1. rhombohedral TaSSe in R3m: r2SCAN+D3(BJ) (remark: doubtful) V/N 20.8 Å³ per atom
2. anhydrite II (calcium sulfate), (100) in-plane biaxial strain of +0.5%: PET-OMAD-S (machine-learned potential) V/N 12.7 Å³ per atom [measured: unstrained CaSO4 (Cmcm): volume 12.71 Å³/atom (diffraction)]
3. Sn2SSe in P4/mmm: PET-OMat-S (machine-learned potential) V/N 26.4 Å³ per atom
4. cubic perovskite calcium zirconate: DFT-PBEsol V/N 13.8 Å³ per atom [measured: volume 12.99 Å³/atom (diffraction)]
5. Pd2SiGe in P21: DFT-r2SCAN (remark: doubtful: it relaxed to a cell whose proportions differ from the given one's by over 8%) V/N 16.0 Å³ per atom
6. monoclinic GeSi₅N₈ in Pm, uniaxial [010] strain of +1%: DFT-PBEsol V/N 10.8 Å³ per atom
7. tetragonal InGaAl₂N₄ in P-42m, uniaxial [001] strain of +1.6%: DFT-PBEsol V/N 11.9 Å³ per atom
8. NiO in Fm-3m: PET-MAD-S 1.6 (machine-learned potential) V/N 8.7 Å³ per atom [measured: volume 9.11 Å³/atom (diffraction)]
9. Mg2SSe in P-4m2, +3.6% biaxial strain in the (001) plane: DFT-PBE V/N 25.3 Å³ per atom
10. hexagonal La₂Y₂Si₃ in P-6m2, at 1.5 gigapascals: DFT-r2SCAN V/N 30.8 Å³ per atom
11. tetragonal BaSrHf₂O₆ in P4/mmm: DFT-PBE V/N 14.6 Å³ per atom
12. trigonal Ga₃P₂As in P3m1: revPBE+D3(BJ) V/N 21.2 Å³ per atom
13. rhombohedral In₅P₃AsSb in R3m: DFT-r2SCAN V/N 28.1 Å³ per atom
14. tetragonal Mg₂CdZnSe₄ in P4mm: PBE+D2 V/N 20.6 Å³ per atom
15. monoclinic Sc₂GaAlO₆ in Cm: DFT-PBEsol V/N 10.9 Å³ per atom
16. tetragonal RbPbI₂Br in P4/mmm, at 4 gigapascals: DFT-PBEsol V/N 39.3 Å³ per atom
17. Zn2InAl3O8 in Cm: SevenNet-0 (machine-learned potential) V/N 10.8 Å³ per atom
18. rutile GeO2 in P42/mnm: DFT-PBE V/N 10.0 Å³ per atom [measured: volume 9.23 Å³/atom (diffraction)]
19. hexagonal aluminum nitride (AlN) in P6₃/mmc, starting prototype: NiAs: AM05 V/N 8.5 Å³ per atom [measured: AlN (P63mc): volume 10.43 Å³/atom (diffraction)]
20. orthorhombic InGaNAs in Pmm2: DFT-PBE V/N 19.4 Å³ per atom
21. tetragonal Nb₃Ga₂ in P4/mbm: PET-OMat-S (machine-learned potential) V/N 17.1 Å³ per atom [measured: volume 16.77 Å³/atom (diffraction)]
22. HfNbTi2O8 in Pm: DFT-PBE V/N 11.6 Å³ per atom
23. monoclinic WGeSi₂O₈ in Pm: CHGNet 0.3.0 (machine-learned potential) V/N 9.4 Å³ per atom
24. monoclinic HfTi₃N₄ in C2/m, (100) in-plane biaxial strain of +2.4%: SevenNet-0 (machine-learned potential) V/N 10.4 Å³ per atom